{"formula": "NdAlGe", "sg": "I4_1md, No. 109", "case": "under biaxial strain of -1.2% in the (001) plane", "xc": "SevenNet-l3i5 (machine-learned potential)", "cell volume per atom [Å³/atom]": 22.2}
{"formula": "Sr3SnTi2O9", "sg": "P4/mmm", "xc": "PBE+U", "cell volume per atom [Å³/atom]": 13.0}
{"formula": "IrNi2GeSi2", "sg": "Pm, No. 6", "xc": "GGA-PBEsol", "cell volume per atom [Å³/atom]": 12.6}
{"formula": "CoTe", "sg": "P6_3/mmc, No. 194", "case": "under biaxial strain of -0.75% in the (0001) plane", "xc": "MACE-MPA-0 (machine-learned potential)", "cell volume per atom [Å³/atom]": 17.5}
{"formula": "ordered InP0.5As0.5", "sg": "P-4m2, No. 115", "case": "under biaxial strain of +1.5% in the (001) plane", "xc": "PET-OMAD-S (machine-learned potential)", "cell volume per atom [Å³/atom]": 27.1}
{"formula": "BaAl2SnO6", "sg": "I-42m, No. 121", "xc": "GGA-PBEsol", "cell volume per atom [Å³/atom]": 11.0}
{"formula": "zinc-blende CdS", "sg": "F-43m", "xc": "MACE-MPA-0 (machine-learned potential)", "cell volume per atom [Å³/atom]": 26.3, "measured": "volume 24.81 Å³/atom (diffraction)"}
{"formula": "HfZrNb2O8", "sg": "Pmm2", "case": "-0.5% biaxial strain in the (001) plane", "xc": "PET-MAD-S 1.6 (machine-learned potential)", "cell volume per atom [Å³/atom]": 10.7}
{"formula": "ordered In0.4Ga0.6N", "sg": "R3m, No. 160", "xc": "GFN1-xTB (tight binding)", "cell volume per atom [Å³/atom]": 14.5}
{"formula": "Ta2NbCrN4", "sg": "P3m1, No. 156", "xc": "SevenNet-0 (machine-learned potential)", "cell volume per atom [Å³/atom]": 12.0}
{"formula": "LiLaZn4Ge4", "sg": "P4mm, No. 99", "case": "ε_[110] = +1.5%, uniaxial", "xc": "PET-OMAD-S (machine-learned potential)", "cell volume per atom [Å³/atom]": 18.8}
{"formula": "LaAuAl3", "sg": "I4mm, No. 107", "case": "under an applied pressure of 3 GPa", "xc": "LDA", "cell volume per atom [Å³/atom]": 19.4}
{"formula": "DyFeSi2", "sg": "Immm, No. 71", "xc": "GGA-PBE", "cell volume per atom [Å³/atom]": 16.4}
{"formula": "ordered In0.25Sc0.75N", "sg": "C2/m, No. 12", "xc": "PET-OMAD-S (machine-learned potential)", "cell volume per atom [Å³/atom]": 11.5}
{"formula": "VNbO4", "sg": "P2_1/c, No. 14", "case": "spin polarisation off", "xc": "GGA-PBE", "cell volume per atom [Å³/atom]": 11.0}
{"formula": "ordered Hf0.5Zr0.5N", "sg": "C2/m, No. 12", "case": "C2/m-ordered", "xc": "r²SCAN", "cell volume per atom [Å³/atom]": 11.8}